First-principles data

When orthorhombic InGaAlSb3 (#44) (ε_biax = +2% in the (100) plane) is calculated with PBEsol, the average volume per atom is 31.6 Å^3/atom. When InMnO3 (P63/mmc) (spins alternating (0001) planes) is calculated with LDA+U, the net magnetic moment μ is 0.00 μB/atom. When Cs2NiF6 (Fm-3m) is calculated with HSEsol, the calculated band-gap energy is 4.23 eV. When hexagonal NaRu3Si2 (#191) is calculated with PBEsol, the mass per unit volume is 6.698 g/cm3, the average distance from each atom to its closest neighbor is 2.540 angstrom, the length of lattice vector a is 5.469 angstrom, the lattice parameter c is 3.659 angstrom and the ⟨d_NN⟩ (Na site, 20-fold coordination) is 3.287 angstrom. When HfO2 (P21/c) is measured, the shear modulus is 109.2 GPa (powder, sonic resonance at room temperature). When HfO2 (monoclinic, P21/c) is measured, the Young's modulus is 246 GPa (ceramic, 298 K). We ran PET-OMat-S+D3(BJ) (machine-learned potential) on tetragonal hafnium dioxide and found that its Hill shear modulus is 71.79 GPa, its Hill Young's modulus E_H is 190.9 GPa, its stiffness matrix element C11 is 380.8 GPa, its stiffness matrix element C12 is 228.7 GPa, its stiffness matrix element C13 is 57.53 GPa and its stiffness matrix element C33 is 297.3 GPa. When tetragonal La2RuAlO6 (#87) is calculated with MS2, the net magnetic moment μ is 0.10 μB/atom. When rhombohedral Ni4SiGe3 (#146) is calculated with r2SCAN+rVV10, the calculated band-gap energy is 0.00 eV. When rhombohedral ScIn2GaO6 (#146) is calculated with r2SCAN, the CBM effective mass is 0.30 m0. In the lab, BiI (C2/m) shows a band gap of 0.14 eV (ARPES on cleaved). When beta-bismuth monoiodide (ε_biax = +1.2% in the (100) plane) is calculated with HSE06@PBE, the calculated band-gap energy is 1.01 eV. We ran LDA on orthorhombic MgZnF4 (#65) (+0.8% uniaxial deformation along [010]) and found that its length of lattice vector a is 6.476 angstrom, its b-axis length is 6.558 angstrom, its lattice parameter c is 3.038 angstrom, its mass per unit volume is 4.265 g/cm3, its average distance from each atom to its closest neighbor is 1.971 angstrom and its shortest Mg–neighbor distance in the first coordination shell is 1.966 angstrom. When rhombohedral CaGa2 (#166) (fixed CaSi2 cell) is calculated with PBE, the D(E) averaged from about 0.2 eV below to about 0.2 eV above E_F is 0.717 states/eV per atom and the mean carrier speed at the Fermi energy is 5.597 10⁵ m/s. When trigonal AuGaO2 (#156) is calculated with PBE, the calculated band-gap energy is 0.00 eV. When 1T-titanium diselenide (ε_biax = +3% in the (0001) plane) is calculated with LDA, the lowest optical phonon frequency at Γ (imaginary shown as negative) is 141.8 cm^-1. When a sheet of Ge2SSe is calculated with HSE06, the calculated band-gap energy is 1.86 eV. When fluorite-type cobalt disilicide (ε_biax = -0.75% in the (111) plane) is calculated with GFN1-xTB (tight binding), the elastic strain energy is 1.037 meV atom⁻¹ and the average in-plane normal stress (+ tensile, − compressive) is -1.727 GPa. When orthorhombic Ag5MnO4 (#31) is calculated with PBE+U, the net magnetic moment μ is 0.40 μB/atom. When orthorhombic ZrCoSi2 (#31) is calculated with r2SCAN+rVV10 (remark: doubtful: it includes the strain energy of another functional's geometry), the E_form is -0.63 eV atom⁻¹. We ran MACE-MPA-0 (machine-learned potential) on Li2Fe3TeO8 (P63mc) (+4.5% biaxial strain in the (0001) plane, other dimensions held) and found that its elastic strain energy is 35.08 meV atom⁻¹ and its average in-plane normal stress (+ tensile, − compressive) is 10.40 GPa. In experiments on Ag3In (Pm-3m), the volume is 17.79 Å³/atom (diffraction). We ran PBE+D3(BJ) on alpha′-Ag3In and found that its average volume per atom is 18.0 Å^3/atom. We ran r2SCAN on trigonal Cr3NiAs4 (#164) and found that its net magnetic moment μ is 1.27 μB/atom. When orthorhombic In4AlP2Sb3 (#44) is calculated with SCAN (remark: doubtful: it includes the strain energy of another functional's geometry), the E_form is -0.22 eV atom⁻¹. When ScAlSb2 (P4/mmm) is calculated with PBE, the D(E) averaged from about 0.2 eV below to about 0.2 eV above E_F is 0.406 states/eV per atom and the mean carrier speed at the Fermi energy is 5.585 10⁵ m/s. We ran WC on Ti2SiGe (C2/m) (-3.6% biaxial strain in the (010) plane, other dimensions held) and found that its D(E) averaged from about 0.2 eV below to about 0.2 eV above E_F is 0.467 states/eV per atom. When tetragonal BaCaNb2O6 (#123) (+2.25% uniaxial deformation along [100]) is calculated with AM05, the D(E) averaged from about 0.2 eV below to about 0.2 eV above E_F is 0.240 states/eV per atom.